crystal & symmetry & system & functional & remark & result & experimental value \\
\hline
WSnTe4 & P1 & - & rVV10 & - & bulk modulus K 33 GPa & - \\
trigonal V$_2$MnBaK$_2$O$_8$ & P-3m1, #164 & neutral point defect Va$_{V}$, 28-atom simulation cell & hybrid DFT (HSE06) & doubtful: the result may have an error that comes from the set-up or the analysis & highest spin magnetic moment among all atomic sites 2.700 μ_B & - \\
monoclinic PtSnO$_4$ & C2/m, #12 & sheet, 1 monolayer & r2SCAN+D3(BJ) & - & IP 7.69 eV & - \\
hexagonal Zn$_3$Cu$_{13}$ & P-6m2, #187 & - & r2SCAN+SOC & - & electronic density of states near the Fermi level (within about 0.4 eV) 0.273 states/eV per atom & - \\
La2Zn7Ga & P-4m2 & neutral Zn vacancy (site 4 of 5), 30-atom cell & DFT-PBEsol & - & electronic density of states near the Fermi level (within about 0.4 eV) 0.645 states/eV per atom & - \\
tetragonal Cu$_9$Ag & P4/mmm, #123 & (110) facet, slab thickness = 3.7 Å & DFT (r2SCAN) & - & electron work function 4.63 eV & - \\
HfTaNb6 & Amm2 & - & MS-B86bl & - & electronic density of states near the Fermi level (within about 0.4 eV) 1.366 states/eV per atom & - \\
Ag2Zn4AlGaSe8 & Amm2 & - & r2SCAN+D3(BJ) & doubtful: it includes the strain energy of another functional's geometry & energy of mixing ΔE$_{mix}$ (reference states: AgZn$_2$AlSe$_4$ and AgZn$_2$GaSe$_4$, both in space group I-42m) 0.135 meV per atom & - \\
tetragonal Cu$_2$Pd$_5$NiMn$_4$ & I4/mmm, #139 & - & DFT-PBEsol & doubtful: the cell and its end members may not have kept one structure & energy of mixing ΔE$_{mix}$ (reference states: Mn$_2$Pd$_3$Cu and Mn$_2$Ni$_3$Cu, both in space group P4/mmm) 20.24 meV per atom & - \\
tetragonal Sc$_3$GeN & P4/mbm, #127 & (101) facet, slab thickness = 7.1 Å & DFT-PBEsol & - & theoretical energy band gap 0.00 eV & - \\
trigonal Pt$_2$SnSe$_6$ & P-31m, #162 & sheet, 1 monolayer & PET-OMAD-S+D3(BJ) (machine-learned potential) & - & formation enthalpy -0.20 eV per atom & - \\
monoclinic Ni$_2$Nb$_5$MnTa$_4$ & C2/m, #12 & - & BEEF-vdW & doubtful: it includes the strain energy of another functional's geometry & energy of mixing ΔE$_{mix}$ (reference states: Ta$_2$Nb$_3$Ni and Ta$_2$Mn$_3$Ni, both in space group R-3m) 20.27 meV per atom & - \\
monoclinic Mo$_2$WS$_6$ & Cm, #8 & sheet, 2 layers thick & GW (G₀W₀@r2SCAN) & - & theoretical smallest valence-to-conduction band gap at the same k-point 1.872 eV & - \\
orthorhombic PtPd$_5$FeCr & Amm2, #38 & - & DFT (r2SCAN) & - & crystal density 11.86 g cm⁻³; mean nearest-neighbour (NN) spacing 2.712 angstrom; unit cell dimension a 3.885 angstrom; lattice constant b 7.764 angstrom; c 7.750 angstrom; mean nearest-neighbour (NN) distance of platinum for a coordination number of 12 2.742 angstrom & - \\
wurtzite-derived Mg$_2$PN$_3$ & - & point defect As$_{P}$, 25% As-doped & hybrid DFT (HSE06) & - & unit cell dimension a 9.764 angstrom; lattice constant b 5.666 angstrom; c 4.788 angstrom; mean distance between the dopant and its 4 nearest neighbours 1.776 angstrom; ΔV$_{atom}$/V$_{atom}$ 2.704 % & - \\
orthorhombic Cr$_3$MoV$_4$ & Pmmm, #47 & neutral point defect Va$_{V}$ (next to 4 Cr and 4 Mo), 32-atom simulation cell & DFT (r2SCAN) & - & electronic density of states near the Fermi level (within about 0.4 eV) 0.989 states/eV per atom & - \\
rhombohedral Zr$_3$La$_4$O$_{12}$ & R-3, #148 & point defect N$_{O}$ (4-fold site), site fraction 1/24 & r2SCAN+D3(BJ)-ATM & - & total spin moment m$_s$ of the cell 1 μ_B; highest spin magnetic moment among all atomic sites 0.704 μ_B & - \\
orthorhombic Sc$_2$S$_3$ & Fddd, #70 & (001) facet, slab thickness = 16.4 Å & DFT (r2SCAN) & - & theoretical smallest valence-to-conduction band gap at the same k-point 1.651 eV & bulk Sc2S3 (Fddd): band gap 2.53 eV (powder, diffuse reflection spectroscopy) \\
LaRhP & I41md & (110) surface, 7.2 Å film & DFT (r2SCAN) & - & mean nearest-neighbour (NN) spacing 2.536 angstrom; film thickness measured between the outermost atomic centers 5.723 angstrom; shortest interatomic contact 2.274 angstrom & - \\
monoclinic Ga$_4$Ag$_8$Sr & C2/m, #12 & neutral point defect Vac$_{Ag}$ (10-fold site), 26-atom simulation cell & PBEsol+D3(BJ) & - & electronic density of states near the Fermi level (within about 0.4 eV) 0.331 states/eV per atom & - \\
tetragonal ZnBaGe$_3$ & I4mm, #107 & - & BEEF-vdW & - & electronic density of states near the Fermi level (within about 0.4 eV) 0.324 states/eV per atom & - \\
orthorhombic Al$_5$Ga$_2$BAs$_8$ & Fmm2, #42 & neutral point defect Vac$_{As}$ (site 2 of 4), 32-atom simulation cell & BEEF-vdW & - & theoretical E$_{LUMO}$ − E$_{HOMO}$ 0.000 eV & - \\
hexagonal Mo$_2$NbC$_3$ & P-62c, #190 & - & DFT-PBEsol & - & electronic density of states near the Fermi level (within about 0.4 eV) 0.450 states/eV per atom; Hill shear modulus 202.7 GPa; Young's modulus (Voigt–Reuss–Hill average) 507.8 GPa; max. Γ phonon freq. (computed cell) 721.8 1/cm; energy of mixing ΔE$_{mix}$ (reference states: MoC and NbC, both in space group P-6m2) 3.602 meV per atom; ν$_H$ 0.252 & - \\
cubic Mn$_3$Ge & Pm-3n, #223 & - & PET-OMat-S (machine-learned potential) & - & v$_L$ (polycrystal) 5.689 km/s; isotropic aggregate V$_S$ 3.199 km/s; θ$_D$^el 466.6 K & - \\
tetragonal ordered Rb$_{0.5}$Li$_{0.5}$Cl & P4/nmm, #129 & - & hybrid DFT (HSE06) & - & atomic volume 26.5 Å3/atom & - \\
monoclinic AlAuMgCa & C2/m, #12 & (110) facet, slab thickness = 8.1 Å & DFT-PBEsol & - & surface energy per unit area 1.17 J/m^2 & - \\
monoclinic Sc$_8$C$_5$ & C2/m, #12 & neutral point defect Vac$_{Sc}$ (site 3 of 3), 26-atom simulation cell & DFT-PBEsol & - & electronic density of states near the Fermi level (within about 0.4 eV) 0.470 states/eV per atom & - \\
orthorhombic Mo$_6$Nb$_5$Ti & Immm, #71 & (001) facet, slab thickness = 6.8 Å & PET-MAD-S 1.6 (machine-learned potential) & - & surface energy per unit area 2.61 J/m^2 & - \\
monoclinic NbVO$_4$ & P2/c, #13 & point defect N$_{O}$ (next to 2 Nb and 1 V), site fraction 1/16 & hybrid DFT (HSE06) & - & ΔE$_{sub}$ 3.80 eV & - \\
monoclinic In$_6$Ag$_6$Ba & C2/m, #12 & - & DFT (LDA) & - & electronic density of states near the Fermi level (within about 0.4 eV) 0.327 states/eV per atom & - \\
orthorhombic BiY$_3$O$_4$Se$_2$ & Amm2, #38 & - & DFT-PBEsol & - & bulk modulus K 88 GPa & - \\
trigonal RuLiRbF$_6$ & P312, #149 & (11-20) facet, slab thickness = 5.3 Å & DFT (r2SCAN) & doubtful: the run may have ended in a false, metastable or unconverged electronic or spin state & IP 6.28 eV & - \\